First-principles data

r²SCAN run on Rh5Ge (C2/m) finished: cell length a = 4.667 Å, lattice parameter b = 8.121 Å, length of lattice vector c = 4.640 Å, density = 11.76 g cm⁻³, mean distance to the closest neighbouring atom = 2.675 Å, angle between the a and c axes of the conventional cell = 109.4 degrees
r²SCAN run on Ba₄RhP (C2/m), (001) plane strained biaxially by -1.6% finished: cell length a = 15.81 Å, lattice parameter b = 4.509 Å, length of lattice vector c = 8.025 Å, density = 4.003 g cm⁻³, mean distance to the closest neighbouring atom = 3.078 Å, minimum first-shell distance around P = 3.135 Å
r²SCAN run on SnGeSi₄C₄ (Cm), (010) plane strained biaxially by -1.2% finished: cell length a = 17.17 Å, lattice parameter b = 3.292 Å, length of lattice vector c = 4.729 Å, density = 4.535 g cm⁻³, mean distance to the closest neighbouring atom = 1.948 Å, minimum first-shell distance around Ge = 2.267 Å
HSE06+D3 run on Ne (Fm-3m), at p = 4 GPa (remark: doubtful: two programs disagree under rVV10) finished: cell length a = 3.783 Å, mean distance to the closest neighbouring atom = 2.675 Å, Ne-site bond length averaged over the 12 nearest neighbours = 2.675 Å
r²SCAN run on Pb₅Ge₄Si₇ (Pm) finished: cell length a = 7.069 Å, lattice parameter b = 4.004 Å, length of lattice vector c = 14.69 Å, density = 6.096 g cm⁻³, mean distance to the closest neighbouring atom = 2.508 Å, angle between the a and c axes of the conventional cell = 93.66 degrees
r²SCAN run on Sn (Cmcm) finished: cell length a = 4.641 Å, lattice parameter b = 12.91 Å, length of lattice vector c = 15.28 Å, density = 5.170 g cm⁻³, mean distance to the closest neighbouring atom = 2.828 Å, minimum first-shell distance around Sn = 2.826 Å [measured: Sn (β, I41/amd): density 7298.4 kg/m³ (288 K)]
r²SCAN run on PtAuAg₂ (R-3m), [0001] axis strained uniaxially by +2.4% finished: cell length a = 2.823 Å, length of lattice vector c = 29.32 Å, density = 14.96 g cm⁻³, mean distance to the closest neighbouring atom = 2.823 Å, minimum first-shell distance around Ag = 2.823 Å, longest Ag–X distance (X = first-shell neighbor) = 2.988 Å
PBEsol run on MnRu₅Al₄ (P4/mmm) finished: cell length a = 2.965 Å, length of lattice vector c = 14.87 Å, density = 8.488 g cm⁻³, mean distance to the closest neighbouring atom = 2.554 Å
HSE06 run on SiSn (P-3m1) finished: cell length a = 4.239 Å, length of lattice vector c = 13.88 Å, density = 4.514 g cm⁻³, mean distance to the closest neighbouring atom = 2.533 Å, minimum first-shell distance around Si = 2.341 Å, longest Si–X distance (X = first-shell neighbor) = 2.615 Å
PBEsol run on Hf₂FeSi (Cmcm) finished: cell length a = 3.254 Å, lattice parameter b = 18.91 Å, length of lattice vector c = 4.137 Å, density = 11.50 g cm⁻³, mean distance to the closest neighbouring atom = 2.560 Å
HSE06 run on La₆AgAuO₁₂ (C2/m), (001) plane strained biaxially by -3% finished: cell length a = 7.679 Å, lattice parameter b = 11.12 Å, length of lattice vector c = 7.410 Å, density = 7.340 g cm⁻³, mean distance to the closest neighbouring atom = 2.156 Å, minimum first-shell distance around Ag = 1.972 Å
HSE06 run on ZnCd₄S₄Se (P1) finished: cell length a = 5.852 Å, lattice parameter b = 7.139 Å, length of lattice vector c = 7.156 Å, density = 4.808 g cm⁻³, mean distance to the closest neighbouring atom = 2.464 Å, minimum first-shell distance around S = 2.358 Å
PBEsol run on Sc2Ni9Ga (P4/mmm), +1.2% biaxial strain in the (001) plane finished: cell length a = 3.678 Å, length of lattice vector c = 10.55 Å, density = 8.006 g cm⁻³, mean distance to the closest neighbouring atom = 2.520 Å, minimum first-shell distance around Ni = 2.458 Å, longest Ni–X distance (X = first-shell neighbor) = 2.601 Å
r²SCAN run on AlB2-type ZrB₂ (P6/mmm) finished: cell length a = 3.167 Å, length of lattice vector c = 3.552 Å, density = 6.073 g cm⁻³, mean distance to the closest neighbouring atom = 2.069 Å, minimum first-shell distance around B = 1.828 Å, longest B–X distance (X = first-shell neighbor) = 1.828 Å [measured: a = 3.169, c = 3.53 Å, density 6.09 g/cm³ (hexagonal, from X-rays)]
PBEsol run on Mo₄Rh₈Co₃Ni (Cm), (010) plane strained biaxially by +2% finished: cell length a = 10.86 Å, lattice parameter b = 8.336 Å, length of lattice vector c = 5.466 Å, density = 11.19 g cm⁻³, mean distance to the closest neighbouring atom = 2.590 Å, minimum first-shell distance around Mo = 2.568 Å
r²SCAN run on TiNi2Pt (P4/mmm), +1.5% biaxial strain in the (001) plane finished: cell length a = 3.766 Å, length of lattice vector c = 3.636 Å, density = 11.60 g cm⁻³, mean distance to the closest neighbouring atom = 2.618 Å, minimum first-shell distance around Ti = 2.618 Å, longest Ti–X distance (X = first-shell neighbor) = 2.663 Å
r²SCAN run on La₆IrO₁₂ (R-3), (0001) plane strained biaxially by +2% finished: cell length a = 10.51 Å, length of lattice vector c = 9.764 Å, density = 6.497 g cm⁻³, mean distance to the closest neighbouring atom = 2.214 Å, minimum first-shell distance around La = 2.355 Å, longest La–X distance (X = first-shell neighbor) = 2.824 Å
PBEsol run on chalcopyrite CuAlS₂ finished: cell length a = 5.269 Å, length of lattice vector c = 10.48 Å, density = 3.530 g cm⁻³, mean distance to the closest neighbouring atom = 2.274 Å [measured: a = 5.323 Å, density 3.47 g/cm³ (chalcopyrite)]
r²SCAN run on SrZrSe₃ (Pnma), [001] axis strained uniaxially by +1% finished: cell length a = 8.979 Å, lattice parameter b = 3.987 Å, length of lattice vector c = 14.72 Å, density = 5.240 g cm⁻³, mean distance to the closest neighbouring atom = 2.761 Å, minimum first-shell distance around Sr = 3.194 Å
r²SCAN run on A15 V₃Sn (Pm-3n) finished: cell length a = 4.935 Å, density = 7.505 g cm⁻³, mean distance to the closest neighbouring atom = 2.540 Å [measured: a = 4.98 Å (diffraction)]
r²SCAN run on BaSr₂Ag₃O₆ (C2/m) finished: cell length a = 9.186 Å, lattice parameter b = 5.976 Å, length of lattice vector c = 6.887 Å, density = 6.546 g cm⁻³, mean distance to the closest neighbouring atom = 2.249 Å, angle between the a and c axes of the conventional cell = 100.7 degrees
r²SCAN run on Hf₂O₃ (C2/m), [010] axis strained uniaxially by +1.5% finished: cell length a = 5.323 Å, lattice parameter b = 9.307 Å, length of lattice vector c = 5.422 Å, density = 10.41 g cm⁻³, mean distance to the closest neighbouring atom = 2.133 Å, minimum first-shell distance around Hf = 2.101 Å
rVV10 run on C2H18CdN2O12S2 (P-1) finished: cell length a = 6.946 Å, lattice parameter b = 7.255 Å, length of lattice vector c = 7.406 Å, density = 2.174 g cm⁻³, mean distance to the closest neighbouring atom = 1.195 Å, minimum first-shell distance around Cd = 2.313 Å [measured: a = 6.911, b = 7.306, c = 7.363 Å (single crystal, 293 K, single-crystal X-ray diffraction, on the paper's own axes)]
r²SCAN+rVV10 run on W₂Mo₂Se₃Te₅ (P3m1), (0001) plane strained biaxially by -1.5% finished: cell length a = 3.403 Å, length of lattice vector c = 27.79 Å, density = 8.547 g cm⁻³, mean distance to the closest neighbouring atom = 2.625 Å, minimum first-shell distance around W = 2.546 Å, longest W–X distance (X = first-shell neighbor) = 2.712 Å